First-principles data

Compound & Symmetry & Case & Functional & Remark & Result & experiment \\
\hline
alpha-BaZn2As2 & Pnma, #62 & - & LAK & - & lattice constant a 10.246 Å; lattice constant b 4.303 Å; lattice constant c 11.044 Å & a = 10.01, b = 4.246, c = 10.91 Å (diffraction, on the paper's own axes) \\
CeNiC2 & Amm2 & - & PBE0 & in its own antiferromagnetic order & net magnetic moment 0.00 μB/atom & - \\
VOCl & Pmmn & - & PBE+U & - & volume 19.2 Å³/atom & volume 16.44 Å³/atom (diffraction) \\
Ni2HfGa & Fm-3m & - & optB86b-vdW & - & net magnetic moment 0.00 μB/atom & - \\
Al2W3O12 & Pbcn & - & MS2, Reuss's bound, as under hydrostatic pressure & - & bulk modulus 52 GPa & - \\
orthorhombic lanthanum rhodium oxide & - & - & revPBE & - & formation energy -1.96 eV/atom & - \\
Ag2 K1 S4 Sb1 & I-42m, #121 & - & vdW-DF-cx & - & volume 24.5 Å³/atom & volume 25.01 Å³/atom (diffraction) \\
nickelphosphide (trinickel phosphide) & - & - & revPBE+D3 & - & volume 10.4 Å³/atom & volume 10.98 Å³/atom (diffraction) \\
NaCl-type ytterbium(II) sulfide & - & - & B3LYP & - & isotropic shear modulus 42.2 GPa; isotropic Young's modulus 101 GPa; isotropic Poisson's ratio 0.192; elastic constant C11 126 GPa; elastic constant C12 18.8 GPa; elastic constant C13 18.8 GPa & - \\
K2 S5 Sn2 & C2/c, #15 & - & LDA & - & calculated band gap 1.37 eV & band gap 2.36 eV (monoclinic) \\
1T-zirconium(IV) sulfide & - & - & HSE06+D3 & - & formation energy -1.75 eV/atom & formation enthalpy -135.3 kcal/mol (298 K) \\
fluorite-type barium difluoride & - & - & PBE0 & - & electronic permittivity 2.19 & electronic permittivity 2.15 \\
Bi1 Ge1 Rb1 S4 & P2_1/c, #14 & - & B3LYP & it relaxed far from the starting structure & volume 32.7 Å³/atom & volume 27.41 Å³/atom (153 K, diffraction) \\
SiI4 (tetraiodosilane) & Pa-3, #205 & - & BLYP & it relaxed far from the starting structure & formation energy -0.42 eV/atom & formation enthalpy -0.412 eV/atom (298 K) \\
LiYF4 (lithium yttrium fluoride) & I4_1/a, #88 & r²SCAN-relaxed geometry & CAM-B3LYP & - & calculated band gap 13.56 eV & band gap 10.0 eV (scheelite) \\
BeAl6O10 (beryllium hexaaluminate) & P2_1/c, #14 & - & r2SCANh & - & calculated band gap 7.41 eV & - \\
Mg1 Se4 Sn1 Sr1 & Fdd2, #43 & - & PBE0 & - & calculated band gap 3.54 eV & Mg1 Se4 Sn1 Sr1 (orthorhombic): band gap 1.8 eV \\
wulfenite (PbMoO4) & I41/a & - & r²SCAN & - & lattice constant a 5.455 Å; lattice constant c 12.067 Å & a = 5.47, c = 12.18 Å (scheelite) \\
Cs (caesium) & Fm-3m, #225 & - & optB88-vdW & - & volume 103.8 Å³/atom & Cs (Im-3m): volume 110.45 Å³/atom (5 K, diffraction) \\
2-manganese tetraphosphide & - & - & revTPSS & - & calculated least direct gap 0.72 eV & MnP4 (monoclinic 8-layer (8L), C2/c): band gap 0.28 eV (single crystal, thermal gap, twice the resistivity activation energy, resistivity vs temperature) \\
Ag3 Cu1 S2 & I4_1/amd, #141 & r²SCAN-relaxed geometry & QSGW & - & calculated band gap 1.26 eV & band gap 1.05 eV (jalpaite, 298 K, direct) \\
cubic scandium(III) oxide & Ia-3, #206 & - & PBEsol & - & lattice constant a 9.788 Å & a = 9.86 Å \\
Se5 Sn1 Sr2 & P2_12_12, #18 & - & r2SCAN+rVV10 & - & lattice constant a 12.113 Å; lattice constant b 16.569 Å; lattice constant c 8.609 Å & a = 12.028, b = 16.541, c = 8.611 Å (293 K, diffraction, on the paper's own axes) \\
O20 P5 Rb3 Ti3 & Pca2_1, #29 & - & HSE06+D3 & - & volume 13.5 Å³/atom & - \\
SbSeI (antimony selenide iodide) & Pnma, #62 & - & r2SCAN+rVV10, harmonic & - & highest phonon at Γ with LO-TO splitting 223 cm⁻¹ & - \\
Ba2 Cl2 Cu3 O4 & I4/mmm, #139 & - & r2SCAN+D4 & - & longitudinal speed of sound 4.44 km/s; transverse speed of sound 2.37 km/s; Debye temperature 272 K & - \\
CdCl2-type nickel dichloride & R-3m, #166 & - & r2SCAN0 & - & calculated least direct gap 6.04 eV & band gap 4.7 eV (single crystal, 100 K, photoconductivity) \\
anglesite (lead sulphate) & Pnma, #62 & - & revPBE & - & calculated least direct gap 4.22 eV & - \\
LuNi & Pnma & - & LAK & - & lattice constant a 7.024 Å; lattice constant b 4.077 Å; lattice constant c 5.411 Å & - \\
Cs2AgBiBr6 (CABB) & Fm-3m, #225 & - & HSE06 & - & calculated least direct gap 3.24 eV & Cs2AgBiBr6 (Fm-3m): smallest direct gap 2.5 eV (film, optical absorption) \\
YMnO3 (YMO) & P6_3cm, #185 & - & LDA & - & spin moment of Mn 2.91 μB & ordered moment 3.3 μB (hexagonal, for Mn, 10 K, neutron powder diffraction) \\
rock-salt SnTe & Fm-3m & on the r2SCAN+rVV10 structure & PBEsol-1/2 & - & calculated least direct gap 0.97 eV & band gap 0.18 eV \\